DFT results

Experiment gives unstrained Ca3WO6 (P21/c) a band gap of 3.6 eV (powder, diffuse reflectance).
Task: estimate the LDA result for double perovskite Ca3WO6 (under biaxial strain of +2.4% in the (100) plane).
Answer: theoretical band gap 3.09 eV